DFT results

hcp Cd, (10-10)-plane biaxial strain: -4.5%; r2SCAN (remark: doubtful; without LO-TO splitting); highest-frequency Γ mode without LO–TO splitting: 120 cm⁻¹
RuNi2Cu2 (C2/m), -3% biaxial strain in the (100) plane; PBEsol; atomic volume: 11 Å^3/atom
2H-CSi (P63mc, hexagonal), (0001)-plane biaxial strain: -2%; GFN1-xTB (tight binding); atomic volume: 11 Å^3/atom; vs lab value: unstrained CSi (P63mc): volume 10.34 Å³/atom (diffraction)
cubic CaO3Si perovskite (Pm-3m, cubic); PBE; atomic volume: 9 Å^3/atom; vs lab value: CaO3Si (P-1): volume 13.36 Å³/atom (diffraction)
O4SnTi (C2, monoclinic); PBEsol; harmonic average of the effective mass of holes over crystal directions: 1.361 m_e
Hf4C3Si (P63/mmc); revPBE (remark: doubtful: it includes the strain energy of another functional's geometry); formation enthalpy: -0.9 eV/atom
GaInO6Sc2 (P-3m1, trigonal), (0001)-plane biaxial strain: +0.8%; MACE-MPA-0+D3(BJ) (machine-learned potential); strain energy per atom: 1.759 meV atom⁻¹; average in-plane stress (σ_xx + σ_yy)/2 (tensile > 0): 2.807 GPa
O6Sr2TiZr (Fm-3m, cubic), uniaxial strain ε = -2% along [001]; r2SCAN; atomic volume: 13 Å^3/atom
AuLi2AsS4 (P-42m); PBEsol (remark: without LO-TO splitting); highest-frequency Γ mode without LO–TO splitting: 379 cm⁻¹
Li2Na2SSe (R3m, rhombohedral); LDA; bulk modulus K: 36 GPa
PtRh (R-3m, rhombohedral), (0001)-plane biaxial strain: -1.6%; PBEsol (remark: doubtful); strain energy per atom: 12.77 meV atom⁻¹
Hf3Sn3N8 (R-3m); PBEsol; crystallographic density D_x: 9.056 g/cm³; average nearest-neighbor distance: 2.094 Å; cell parameter a: 6.375 Å; lattice constant c: 15.69 Å; average distance from the Hf site to the atoms in its nearest-neighbour shell: 2.117 Å